Simulation summary

Ca2ZrSnO6 (space group P4/mmm) by rigid-ion Morse (force field) (remark: without LO-TO splitting) → highest phonon wavenumber at q = 0 (without LO–TO splitting) 985 cm⁻¹
wurtzite AlAs by PBEsol (remark: without LO-TO splitting) → highest phonon wavenumber at q = 0 (without LO–TO splitting) 357 cm⁻¹; vs measured: AlAs (zinc blende, F-43m): highest zone-centre phonon 363 cm⁻¹ (Raman)
TaTiO4 (space group P-421m) by MACE-MPA-0 (machine-learned potential) (remark: without LO-TO splitting) → highest phonon wavenumber at q = 0 (without LO–TO splitting) 663 cm⁻¹
rutile (TiO2) by PBE (remark: without LO-TO splitting) → highest phonon wavenumber at q = 0 (without LO–TO splitting) 770 cm⁻¹; vs measured: highest zone-centre phonon 826 cm⁻¹ (rutile, Raman-active B2g mode)
As2S3 (space group C2/m) by PET-OMAD-S+D3(BJ) (machine-learned potential) (remark: without LO-TO splitting) → highest phonon wavenumber at q = 0 (without LO–TO splitting) 330 cm⁻¹
Y3GeF5 (space group P-62m) by PET-MAD-S 1.6 (machine-learned potential) (remark: without LO-TO splitting) → highest phonon wavenumber at q = 0 (without LO–TO splitting) 379 cm⁻¹
tetragonal HfO2, (001) biaxial strain, ε_∥ = +2%, ε_⊥ = 0 by PBE (remark: without LO-TO splitting) → highest phonon wavenumber at q = 0 (without LO–TO splitting) 616 cm⁻¹; vs measured: unstrained HfO2 (monoclinic, P21/c): highest zone-centre phonon 774 cm⁻¹ (highest Raman-active mode, Raman spectroscopy)
Ga5InN4As2 (space group P3m1) by PET-MAD-S 1.6 (machine-learned potential) (remark: without LO-TO splitting) → highest phonon wavenumber at q = 0 (without LO–TO splitting) 663 cm⁻¹
CeNi4Cd (space group F-43m), +1.5% [001] uniaxial strain by PBE (remark: without LO-TO splitting) → highest phonon wavenumber at q = 0 (without LO–TO splitting) 280 cm⁻¹
WMoO6 (space group Pmm2) by PBEsol (remark: without LO-TO splitting) → highest phonon wavenumber at q = 0 (without LO–TO splitting) 959 cm⁻¹
Al3AsSe3 (space group R3m) by PET-OMat-S (machine-learned potential) (remark: without LO-TO splitting) → highest phonon wavenumber at q = 0 (without LO–TO splitting) 272 cm⁻¹
MoWN2 (space group P4/mmm) by PET-OMat-S (machine-learned potential) (remark: without LO-TO splitting) → highest phonon wavenumber at q = 0 (without LO–TO splitting) 393 cm⁻¹
Cd7S6Se (space group R3m) by PET-OMAD-S (machine-learned potential) (remark: without LO-TO splitting) → highest phonon wavenumber at q = 0 (without LO–TO splitting) 290 cm⁻¹
TiSiO4 (space group P-6m2) by SevenNet-0+D3(BJ) (machine-learned potential) (remark: without LO-TO splitting) → highest phonon wavenumber at q = 0 (without LO–TO splitting) 1192 cm⁻¹
RbK3Se2 (space group P6/mmm) by PET-OMAD-S (machine-learned potential) (remark: without LO-TO splitting) → highest phonon wavenumber at q = 0 (without LO–TO splitting) 171 cm⁻¹
Ba2ZrTiO6 (space group Fm-3m), +1.5% uniaxial strain along [110] by PBEsol (remark: without LO-TO splitting) → highest phonon wavenumber at q = 0 (without LO–TO splitting) 770 cm⁻¹